Compound & Space group & Case & Functional & Result & measured \\
\hline
Sn4PbGe3 & P3m1 & - & GFN1-xTB (tight binding) & lowest zone-center optical phonon frequency (negative if imaginary) 16.28 1/cm & - \\
Zn2HgSeTe2 & #156 & (10-10) plane strained biaxially by +4.5%, remaining dimensions unchanged & PET-OMAD-S (machine-learned potential) & lowest zone-center optical phonon frequency (negative if imaginary) 28.90 1/cm & - \\
TiZrPb2O6 & #99 & - & LDA & lowest zone-center optical phonon frequency (negative if imaginary) -30.40 1/cm; mean high-frequency relative permittivity 6.831; directionally averaged long-wavelength refractive index 2.614 & PbZr0.5Ti0.5O3 (alloy, P4mm): refractive index = 2.54 (film, ellipsometry at 633 nm); PbZr0.5Ti0.5O3 (perovskite, P4mm): electronic permittivity = 5.64 (film, spectroscopic ellipsometry) \\
NbKO3 & #221 & at the lattice parameters of AgNbO3 & revPBE & lowest zone-center optical phonon frequency (negative if imaginary) -228.2 1/cm & - \\
SrKCO3F & #187 & uniaxial ε_[0001] = +1.5%, ε_⊥ = 0 & PBEsol & lowest zone-center optical phonon frequency (negative if imaginary) 66.86 1/cm; mean high-frequency relative permittivity 2.358; directionally averaged long-wavelength refractive index 1.536; birefringence Δn (n_e − n_o) -0.122 & unstrained SrKCO3F (P-6m2): size of the birefringence = 0.1117 (at 532 nm, refractive indices measured at five wavelengths) \\
Ge3Hf3N8 & #146 & - & PET-OMAD-S (machine-learned potential) & lowest zone-center optical phonon frequency (negative if imaginary) 59.08 1/cm & - \\
cubic perovskite PbCsF3 & - & - & LDA & lowest zone-center optical phonon frequency (negative if imaginary) -75.48 1/cm & - \\
Al2Y3InN6 & #156 & - & PET-MAD-S 1.6 (machine-learned potential) & lowest zone-center optical phonon frequency (negative if imaginary) 52.19 1/cm & - \\
TaSi & #65 & - & MACE-MPA-0 (machine-learned potential) & lowest zone-center optical phonon frequency (negative if imaginary) -81.86 1/cm & - \\
AlTlPAs & #25 & - & PBE & lowest zone-center optical phonon frequency (negative if imaginary) 59.57 1/cm & - \\
rutile HfO2 & #136 & at a pressure of 6 GPa & PBE & lowest zone-center optical phonon frequency (negative if imaginary) 95.93 1/cm; mean high-frequency relative permittivity 4.645 & HfO2 (phase not stated) at ambient pressure: electronic permittivity = 4 (from refractive index squared) \\
Ti2N2ClBr & #25 & biaxial ε_∥ = +0.75%, (001) plane & MACE-MPA-0+D3(BJ) (machine-learned potential) & lowest zone-center optical phonon frequency (negative if imaginary) 82.83 1/cm & - \\